DFT results

[r2SCAN meta-GGA] GeMnTi (No. 189): average volume per atom = 15.2 Å^3/atom
[r²SCAN+rVV10] C3Ti2Zr (No. 164): average volume per atom = 11.1 Å^3/atom
[HSE06 hybrid DFT] MgO2Zn (No. 33): average volume per atom = 11.9 Å^3/atom
[r²SCAN+rVV10] CdIn2GeN4 (I-42m): average volume per atom = 14.2 Å^3/atom
[r2SCAN meta-GGA] gadolinium borate (GdBO3) (No. 62): average volume per atom = 11.1 Å^3/atom; vs experimental value: GdBO3 (P63/mmc): volume = 12.60 Å³/atom (diffraction)
[r2SCAN meta-GGA] AsB7O12 (No. 198): average volume per atom = 15.9 Å^3/atom
[r2SCAN meta-GGA] LiO4Ti3 (No. 162): average volume per atom = 10.3 Å^3/atom
[r2SCAN meta-GGA] Ca3CuGdO16Pd11 (No. 8): average volume per atom = 12.0 Å^3/atom